Simulation summary

TeSe (C2), C2 order with 33% unlike pairs by PBEsol -> ΔEf 0.03 eV/atom
ordered W₀.₅Mo₀.₅S₀.₅Te₁.₅ (P3m1) by PBE (remark: doubtful: it includes the strain energy of another functional's geometry) -> ΔEf -0.29 eV/atom
Li₁₆Nb₂N₈O (R3̄) by PET-OMat-S (machine-learned potential) -> average volume per atom 9.7 Å^3/atom
ordered MoS₀.₅Se₁.₅, 2D sheet by GFN1-xTB (tight binding) -> theoretical bandgap energy 1.28 eV
TiSSe (P3m1), on the lattice of HfSSe by HSE06 -> theoretical direct band gap 0.956 eV
Be2Ge (Fm-3m), +1.5% biaxial strain in the (110) plane by PBE -> DOS near EF (about ±0.2 eV) 0.104 states/eV per atom, energy difference ΔE with respect to the unstrained lattice 3.589 meV atom⁻¹, mean in-plane stress σ∥ (positive = tensile) 2.978 GPa
KAu₃S₂ (C2/m), +0.75% uniaxial strain along [001] by PBE (remark: doubtful: it relaxed to a cell whose proportions differ from the given one's by over 8%) -> average volume per atom 28.3 Å^3/atom
ZrTiN2 (P4/mmm), +1.5% biaxial strain in the (100) plane by r2SCAN -> average volume per atom 11.1 Å^3/atom
Bi₂ScFeO₆ (Cm) by PBE -> ΔEf -1.75 eV/atom
ScNi5 (P6/mmm), -1.6% uniaxial strain along [0001] by PBE -> magnetic moment per atom 0.25 μB per atom
ordered YSc₀.₅In₀.₅N₂ (P2/m), -0.8% biaxial strain in the (001) plane by r2SCAN -> CBM effective mass 0.31 m_0
Th₂FeS₅ (C2/c), spins ferromagnetic by HSE06 -> largest on-site spin moment 3.541 μ_B
WVN2 (P3m1) by PW91 -> DOS near EF (about ±0.2 eV) 0.809 states/eV per atom, ⟨vF⟩ 2.012 10⁵ m/s
Ag₂CoPb (Fm3̄m) by PBEsol (remark: not the ground state) -> magnetic moment per atom 0.42 μB per atom
beta-Si3N4 (P63/m), -0.75% biaxial strain in the (0001) plane by PBE -> energy difference ΔE with respect to the unstrained lattice 2.048 meV atom⁻¹, mean in-plane stress σ∥ (positive = tensile) -4.105 GPa
HfZrO4 (P-4m2), +0.8% biaxial strain in the (001) plane by HSE06@PBE -> theoretical direct band gap 6.262 eV
ordered Mg₀.₅Zn₀.₅Te (P3m1) by LDA -> average volume per atom 30.1 Å^3/atom
In₄BP₅ (Cm) by r2SCAN -> shortest center-to-vertex distance in the In coordination polyhedron 2.513 Å, longest In bond length in the first coordination shell 2.577 Å
ZnGeTi2O6 (R3) by r2SCAN -> average volume per atom 11.1 Å^3/atom
tetragonal BaTiO3 (P4mm), +1% biaxial strain in the (001) plane by PBE -> lowest optical phonon frequency at Γ (imaginary shown as negative) -193.5 cm-1
PtSn4 (Ccce), -3.6% biaxial strain in the (001) plane, other dimensions held by PBE -> theoretical bandgap energy 0.00 eV; vs measured: unstrained PtSn4 (orthorhombic PtSn4 type, Ccce): band gap = 0 eV (metallic, no gap)
Cs2LiVS4 (Fddd), -1.2% uniaxial strain along [010] by PBEsol -> longest Cs bond length in the first coordination shell 3.806 Å, average strain perpendicular to the loading direction 0.341 %
CsCl-type ruthenium aluminide by LDA -> single-crystal elastic constant C44 139.2 GPa, Poisson's ratio (Hill) 0.284, longitudinal wave velocity of the polycrystalline aggregate 6.886 km s⁻¹, vt (polycrystal) 3.783 km s⁻¹, Debye characteristic temperature from elastic data 534.8 K; vs measured: Poisson's ratio = 0.28 (polycrystal, experimental column of Table 8)
CdHgZnTe3 (P3m1), -3.6% biaxial strain in the (0001) plane, other dimensions held by Stillinger-Weber (force field) (remark: without LO-TO splitting) -> highest phonon wavenumber at q = 0 (without LO–TO splitting) 281 cm-1